Calculated properties

alpha-LiH2N [I-4], +0.75% shear strain between [001] and [110] by LDA (remark: doubtful) -> hole effective mass (harmonic mean over directions) 4.243 m0
Heusler SnRh2Mn by r²SCAN+rVV10 -> net magnetic moment μ 1.26 μB/atom [expt.: saturation moment per atom = 0.775 μB (Heusler, 5 K)]
EuCd2Sb2 [P-3m1], at 6 GPa by RPBE -> net magnetic moment μ 1.40 μB/atom [expt.: EuCd2Sb2 (trigonal layered, CaAl2Si2 type, P-3m1) at ambient pressure: saturation moment per atom = 1.39 μB (single crystal, 1.8 K, SQUID magnetization)]
body-centered cubic tungsten by rSCAN -> average volume per atom 15.9 Å³ per atom [expt.: volume = 15.85 Å³/atom (298 K, diffraction)]